First-principles data

At the SevenNet-0+D3(BJ) (machine-learned potential) level, C7H7IO4 (P-1) (remark: doubtful: it relaxed to a cell whose proportions differ from the given one's by over 8%) shows an incompressibility of 9 GPa.
At the PBEsol level, RuGa (Immm) shows an incompressibility of 207 GPa.
According to PBEsol, LiBa2O6I (Fm-3m) has an incompressibility of 87 GPa.
According to MACE-MPA-0 (machine-learned potential), Fe₂Ir (Cmcm) (remark: not the ground state) has an incompressibility of 122 GPa.
At the PET-OMat-S (machine-learned potential) level, ScTi₂VO₆ (R3) (R3 configuration, 88% heteroatomic pairs) shows an incompressibility of 176 GPa.
According to PBEsol, Sr₂MnTaO₆ (Fm3̄m) (remark: doubtful: the cell is unstable against strain in DFT) has an incompressibility of 193 GPa.
At the r2SCAN level, PbLaFeSnO6 (Pc) (remark: not the ground state) shows an incompressibility of 168 GPa.
At the PBEsol level, Ta₅Mn₄Fe (P4/mmm) shows an incompressibility of 256 GPa.
At the PET-MAD-S 1.6 (machine-learned potential) level, V₁₀Si₆C (P3̄1m) shows an incompressibility of 189 GPa.
According to MACE-MPA-0 (machine-learned potential), Hf₂Pt₃Cu₃ (Pmmm) has an incompressibility of 182 GPa.
According to PBEsol, Pu₂InGa (P4/mmm) has an incompressibility of 68 GPa.
At the PBEsol level, PbBi₂O₄ (C2/m) shows an incompressibility of 39 GPa.
According to PBEsol, ZrPt₅Cu₂ (I4/mmm) has an incompressibility of 235 GPa.
At the SG4 level, Y₃Ru₂Au (P4/mmm) shows an incompressibility of 113 GPa.
At the PET-OMat-S (machine-learned potential) level, Cr₃Te₄ (R3̄) (lattice parameters set to Mo₃Te₄ values) shows an incompressibility of 17 GPa. In experiments on Cr3Te4 (C2/m), the bulk modulus is 43 GPa (powder, synchrotron XRD in diamond anvil cell to 30 GPa).
According to PET-OMat-S (machine-learned potential), Cs₂NaCoC₆N₆ (Fm3̄m) has an incompressibility of 22 GPa.
At the r2SCAN level, Zr₂CrAu (P4/mmm) (lattice parameters set to Zr₂MoAu values) shows an incompressibility of 117 GPa.
According to r2SCAN, BaB₂GeO₆ (R3̄) has an incompressibility of 123 GPa.
At the EAM (force field) level, FeCoPtPd (Pmmm) shows an incompressibility of 209 GPa.
At the PBEsol level, HfTiSi (P4/nmm) shows an incompressibility of 126 GPa.
According to r2SCAN+D3(BJ), wurtzite CdSe (P63mc) has an incompressibility of 54 GPa. When it is measured, the bulk modulus is 53 GPa.
At the HSE06 level, MgHfPtZn (P4₂/mmc) shows an incompressibility of 128 GPa.
At the PET-OMat-S (machine-learned potential) level, In₄NP₂Sb (P3m1) shows an incompressibility of 54 GPa.
At the r2SCAN level, In₄NAs₃ (P3m1) shows an incompressibility of 65 GPa.
According to HSE06, Ca₂AsH (P4/nmm) (lattice parameters set to Ca₂SbH values) has an incompressibility of 28 GPa.
According to PBEsol, BeMg₂Te₃ (Cmc2₁) has an incompressibility of 43 GPa.
According to PET-OMat-S (machine-learned potential), La4ScGa3O12 (P-1) has an incompressibility of 155 GPa.
At the r2SCAN level, MoCo2Ni (P4/mmm) shows an incompressibility of 274 GPa.
At the PET-OMAD-S (machine-learned potential) level, SrLi2InGe (I4mm) shows an incompressibility of 28 GPa.
According to r2SCAN, Mo₄NiGaS₈ (F4̄3m) has an incompressibility of 132 GPa.
At the MACE-MPA-0 (machine-learned potential) level, Cr₇S₈ (C2/m) (remark: not the ground state) shows an incompressibility of 40 GPa.
At the MACE-MPA-0 (machine-learned potential) level, Ti3TaCN (Amm2) shows an incompressibility of 222 GPa.